First-principles data

compound  symmetry  system  functional  remark  result  measured
Co4FePt3  I4/mmm  +3% biaxial strain in the (001) plane  DFT (PBE)  -  volume per atom 13.3 Å³/atom  -
titanium(IV) sulfide  P3̄m1  in the SnS₂ lattice  DFT (PBE)  -  computed electronic band gap 0.26 eV  unstrained TiS2 (C6 (CdI2 type), P-3m1): optical gap 0.7 eV (298 K, near-stoichiometric, slightly Ti-rich)
Pb₂SnSe₃  P3̄m1  in the Pb₂SnS₃ lattice  SevenNet-0 (machine-learned potential)  -  bulk modulus B0 71 GPa  -
In₂PAs  I4̄2d  (100) biaxial strain, ε = +0.8%  DFT (PBEsol)  -  volume per atom 27.0 Å³/atom  -
NaAgBr₂  P4/mmm  -  BLYP  -  ΔHf -1.15 eV/atom  -
Mo2Co  Fm-3m  -  DFT-LDA  not the ground state; doubtful  net magnetic moment μ 0.09 μB per atom  -
W₃Mo₂Si₁₀  C2/m  -0.5% uniaxial deformation along [001]  vdW-DF-C09  -  density of states N(E) averaged over approximately EF ± 0.4 eV 0.117 states/eV per atom  -
PtZnSb2  P-3m1  -  DFT (PBE)  -  ΔHf -0.23 eV/atom  -
PbBi  P6̄m2  -  SevenNet-0 (machine-learned potential)  -  volume per atom 31.8 Å³/atom  -
Na₄SnO₃  Cc  (100) biaxial strain, ε = -2.4%  DFT (PBEsol)  -  hole effective mass mh* harmonically averaged over directions 1.966 m0; strain energy per atom 4.623 meV per atom; avg. in-plane stress (+ = tension) -1.800 GPa  -
SnMoTe₄  P2/m  -  PET-OMAD-S (machine-learned potential)  -  volume per atom 27.6 Å³/atom  -
indium(III) antimonide-I  -  (001) biaxial strain, ε = +3%  DFT (PBE)  doubtful: differences from other cells or methods may come from unequal k-meshes, smearings or other settings; without LO-TO splitting  highest-frequency Γ mode without LO–TO splitting 160 1/cm  unstrained InSb (F-43m): highest zone-centre phonon 179.5 cm⁻¹ (300 K, THz-TDS and far-FTIR reflectivity)
α-Ga2O3  R-3c  -  MACE-MPA-0+D3(BJ) (machine-learned potential)  -  volume per atom 9.8 Å³/atom  Ga2O3 (C2/m): volume 10.44 Å³/atom (273 K, diffraction)
InGa₂AlO₆  R3  applied [0001]–[112̄0] shear of +2.25%  DFT (r2SCAN)  -  nearest-neighbor distance averaged over all atoms 1.931 Å; shortest bond length from Al to its first coordination sphere 1.904 Å; d_max from Al to its first coordination shell 1.964 Å  -
Zn2BiBr  R-3m  -  MACE-MPA-0 (machine-learned potential)  doubtful: it relaxed to a cell whose proportions differ from the given one's by over 8%  ΔHf -0.14 eV/atom  -
SnPbSi₂O₈  Pmmm  -  DFT-LDA  -  hole effective mass mh* harmonically averaged over directions 1.387 m0  -
Ti₂FePt₃  R3̄m  -  MACE-MPA-0 (machine-learned potential)  -  modulus of rigidity (Hill average) 90.26 GPa; VRH Young's modulus 235.1 GPa; c11 353.6 GPa; c12 135.8 GPa; c13 120.0 GPa; c33 326.9 GPa  -
CdZnNb₂S₇  C2  -  DFT (PBEsol)  -  hole effective mass mh* harmonically averaged over directions 0.482 m0  -
V2GeO  Cmmm  -  DFT (PBEsol)  -  volume per atom 12.2 Å³/atom  -
YGaAl₂O₆  R3  R3 chemical order, 100% hetero-pairs  DFT (PBE)  -  volume per atom 10.3 Å³/atom  -
In₃P₂Sb  C222₁  -  PET-OMAD-S (machine-learned potential)  -  bulk modulus B0 55 GPa  -
Na₄PtPdF₁₂  R3̄m  -  SCAN  -  CBM effective mass 2.76 m0  -
dhcp copper  -  -  DFT (PBEsol)  -  volume per atom 11.3 Å³/atom  Cu (Fm-3m): volume 11.81 Å³/atom (diffraction)
CoAl4  I4/m  +1.6% uniaxial strain along [001], other dimensions held  DFT (PBEsol)  -  density of states N(E) averaged over approximately EF ± 0.2 eV 0.483 states/eV per atom; strain energy per atom 2.141 meV per atom; uniaxial stress (tension positive) 3.063 GPa  -